Calculated properties

With DFT (r2SCAN), we obtain for AlGaCo4O7 (space group P6_3/mmc) a highest spin magnetic moment among all atomic sites of 2.590 μB. Calculations on MnCdSSe (space group Cm) (under biaxial strain of -1.5% in the (001) plane) with optB88-vdW yield a highest spin magnetic moment among all atomic sites of 4.496 μB, an energy relative to the unstrained structure of 2.194 meV atom⁻¹ and an avg. in-plane stress (+ = tension) of -0.888 GPa. With DFT-PBE, we obtain for Al9FeMg3Si5 (space group P-62m) a highest spin magnetic moment among all atomic sites of 0.000 μB. Calculations on a two-dimensional crystal of Cr4S3OBr4 (under an in-plane biaxial strain of +2%) with DFT (LDA) yield a highest spin magnetic moment among all atomic sites of 3.224 μB, an energy relative to the unstrained structure of 7.916 meV atom⁻¹ and a mean in-plane 2D stress (positive = tensile) of 2.427 N/m. When unstrained FeI3O9 (P63) is measured, the ordered moment is 4.08 μB (for Fe, 1.6 K, neutron powder diffraction). With optB88-vdW, we obtain for FeI3O9 (space group P6_3) (uniaxial ε_[0001] = +2.4%, ε⊥ = 0) (remark: not the ground state; doubtful) a highest spin magnetic moment among all atomic sites of 3.924 μB. With DFT (r2SCAN), we obtain for MnFCl (space group F-43m) (remark: not the ground state) a highest spin magnetic moment among all atomic sites of 4.492 μB. Experimentally, unstrained CsNiCl3 (hexagonal, P63/mmc) has an ordered moment of 1 μB (for Ni, 1.6 K). With r2SCANh, we obtain for cesium nickel chloride (CsNiCl3) (space group P6_3/mmc) (uniaxial strain ∥ [0001]: +1.2%) a highest spin magnetic moment among all atomic sites of 1.638 μB. With hybrid DFT (HSE06), we obtain for TaCrN2 (space group R-3m) a highest spin magnetic moment among all atomic sites of 2.223 μB. Calculations on MgNiO2 (space group R-3m) with DFT-PBE yield a highest spin magnetic moment among all atomic sites of 1.584 μB. Calculations on Mn4Re2O9 (space group P-3c1) with PBE+U yield a highest spin magnetic moment among all atomic sites of 4.560 μB. With DFT-PBEsol, we obtain for CoCuLi4O4 (space group P2/m) a highest spin magnetic moment among all atomic sites of 0.985 μB. Calculations on SrAsFeMnO6 (space group R3) with DFT-PBE (remark: not the ground state) yield a highest spin magnetic moment among all atomic sites of 3.784 μB.